Compound & Space group & experimental value & Theory & Calculated band gap [eV] \\
\hline
La3AlO6 & Cmc21 & - & HSE06 & 5.80 \\
Be$_{16}$Ge$_{8}$Si$_{8}$BiP$_{31}$ & P1 & - & r²SCANh & 1.39 \\
K$_{2}$MoS$_{4}$ & Pnma & - & HSE06 & 2.17 \\
La$_{3}$Cu$_{3}$Sb$_{4}$ & I$\bar{4}$3d & - & r²SCAN & 0.41 \\
ZnInAlS$_{4}$ & I$\bar{4}$ & - & r²SCAN+rVV10 & 2.70 \\
BaMg2P2 & P-3m1 & - & HSE06 & 1.78 \\
orthorhombic BaNb$_{2}$O$_{6}$ & C222$_{1}$ & band gap 3.77 eV (powder, diffuse reflectance) & HSE06 & 4.60 \\
Hg-1223 (Ba$_{2}$Ca$_{2}$Cu$_{3}$HgO$_{8}$) & - & - & r²SCAN & 0.00 \\